{"formula": "B2 Cd1 O6 Ti1", "sg": "R-3", "xc": "revPBE0", "remark": "without LO-TO splitting", "highest phonon wavenumber at q = 0 (without LO–TO splitting) [cm-1]": 1229}
{"formula": "Co1 Nb2", "sg": "I4/mcm", "case": "-3% isotropic strain within the (110) plane", "xc": "DFT (r2SCAN)", "remark": "without LO-TO splitting", "highest phonon wavenumber at q = 0 (without LO–TO splitting) [cm-1]": 346}
{"formula": "Ge1 Hg2 Te4", "sg": "I-4", "case": "applied [001]–[100] shear of +3.38%", "xc": "DFT (r2SCAN)", "remark": "without LO-TO splitting", "highest phonon wavenumber at q = 0 (without LO–TO splitting) [cm-1]": 229}
{"formula": "Ni1 O4 W1", "sg": "P-1", "xc": "MACE-MPA-0 (machine-learned potential)", "remark": "not the ground state; without LO-TO splitting", "highest phonon wavenumber at q = 0 (without LO–TO splitting) [cm-1]": 836, "expt.": "Ni1 O4 W1 (P2/c): highest zone-centre phonon 887 cm⁻¹ (powder, Raman scattering)"}